When CdZnSnO4 in Pmma is calculated with PBEsol, the cell volume per atom is 13 Å^3/atom. When body-centered cubic silver(I) phosphate ((001)-plane biaxial strain: +1.5%) is calculated with PBEsol+D3(BJ) (remark: doubtful: the gap is so narrow that the bands may be crossed or inverted), the computed energy band gap is 0.1 eV. When Ni6PdFe5 in No. 65 (uniaxially strained by -3% along [100]) is calculated with vdW-DF2, the computed energy band gap is 0.0 eV. When Ba2TlNbO6 in R-3 (+1.6% uniaxial strain along [0001], other dimensions held) is calculated with HSE06, the computed energy band gap is 3.6 eV. We ran r2SCAN on Hg2ZnSSe2 in No. 156 (at 6 GPa) and found that its unit cell dimension a is 3.797 angstrom, its lattice parameter c is 9.519 angstrom, its mass density is 9.172 g/cc, its nearest-neighbor distance averaged over all atoms is 2.666 angstrom, its shortest Hg nearest-neighbour distance is 2.746 angstrom and its distance from mercury to the furthest atom in its first coordination sphere is 2.798 angstrom. We ran PBEsol on Ti3HfO in Pm-3m and found that its formation energy from the elements is -1.1 eV per atom. When ordered Cd0.6Zn0.4Se in No. 119 is calculated with PET-OMAD-S (machine-learned potential), the Hill-averaged shear modulus G_H is 19.70 GPa, the VRH-averaged elastic modulus E is 52.79 GPa, the elastic stiffness constant C11 is 85.73 GPa, the elastic stiffness constant C12 is 29.90 GPa, the elastic stiffness constant C13 is 47.64 GPa and the elastic stiffness constant C33 is 72.90 GPa. When CuCs5O2Te in No. 123 is calculated with PBEsol, the formation energy from the elements is -1.1 eV per atom. We ran rev-vdW-DF2 on MnCr3Se8 in No. 166 ((0001)-plane biaxial strain: -3%) and found that its net magnetization is 0.8 μB per atom. When cubic antiperovskite SnBa3O (uniaxially strained by -3% along [001]) is calculated with r2SCAN, the strain-induced change in total energy is 6.737 meV per atom and the axial stress under uniaxial loading (tensile positive) is -2.175 GPa. When ZnMn in No. 123 is calculated with PBEsol, the cell volume per atom is 13 Å^3/atom. When ZnMn (Pm-3m) is measured, the volume is 14.47 Å³/atom (diffraction). When CuBGeS4 in I-4 is calculated with HSE06, the formation energy from the elements is -0.4 eV per atom. When ordered Ta0.2Nb0.8N in No. 166 (at 3 GPa) is calculated with LDA, the average DOS within approximately ±0.2 eV of the Fermi level is 0.470 states/eV per atom. We ran r2SCAN+D3(BJ) on BiIn4 in No. 164 and found that its average DOS within approximately ±0.2 eV of the Fermi level is 0.405 states/eV per atom. We ran LDA on Pt2SnSSe5 in No. 156 ((0001)-plane biaxial strain: +1%) and found that its average DOS within approximately ±0.2 eV of the Fermi level is 0.143 states/eV per atom. When AuAgCu2In2 in P3m1 is calculated with r2SCAN, the average DOS within approximately ±0.2 eV of the Fermi level is 0.222 states/eV per atom.